| Formula | Symmetry | Case | Theory | Remark | Result | experiment |
|---|---|---|---|---|---|---|
| HfLiZn | P6̄m2, No. 187 | - | MS0 | - | volume 16.3 Å³ per atom | - |
| Ni₇Al | I4/mmm, No. 139 | (100) biaxial strain, ε = -1.5% | PET-OMat-S (machine-learned potential) | without LO-TO splitting | highest zone-center phonon frequency 341 cm⁻¹ | - |
| Y₃Si₂ | R3̄m, No. 166 | - | r2SCAN+D3(BJ) | - | lowest optical phonon at the zone centre (negative if imaginary) 75.82 cm⁻¹ | - |
| CdZn₄S₃Te₂ | R3m, No. 160 | - | HISS | - | calculated band gap 1.68 eV | - |
| LaAgSi₂ | Cmcm, No. 63 | - | HSE06 | - | density of states within about 0.2 eV of the Fermi level 0.235 states/eV per atom | - |
| InAlSTe | Pm, No. 6 | (001) biaxial strain, ε = +1% | PBEsol | - | lattice constant a 4.736 Å; lattice constant b 4.080 Å; lattice constant c 10.73 Å; density 4.831 g/cm³; mean distance to the nearest neighbour 2.544 Å; shortest distance from Al to its first shell of neighbours 2.301 Å | - |
| Pt4Ge4Te3S | R3 | - | HSE06 | - | calculated band gap 0.38 eV | - |
| Ti3Ru | Immm | on the lattice of Zr3Ru | optB86b-vdW | - | density of states within about 0.2 eV of the Fermi level 1.348 states/eV per atom; mean Fermi velocity 1.936 10⁵ m/s | - |
| Ta₄Ru₃Al | P4/mmm, No. 123 | - | PET-OMAD-S (machine-learned potential) | - | bulk modulus 213 GPa | - |
| FeSi | Pm3̄m, No. 221 | - | LDA | - | Poisson's ratio (Hill average) 0.294; longitudinal speed of sound in a polycrystal 7.994 km/s; transverse speed of sound in a polycrystal 4.316 km/s; elastic Debye temperature 667.1 K | FeSi (P213): Debye temperature 680 K (single crystal, from elastic constants, from measured low-temperature elastic constants) |
| Sr2RhZn | Amm2 | - | r2SCAN | - | formation energy -0.32 eV per atom | - |
| MoTe2 | P63mc | - | HSE06 | doubtful: it includes the strain energy of another functional's geometry | formation energy -0.33 eV per atom | MoTe2 (P21/m): formation enthalpy -84 kJ/mol, or -0.2902 eV/atom (powder, 298.15 K, quoted from O'Hare and Hope) |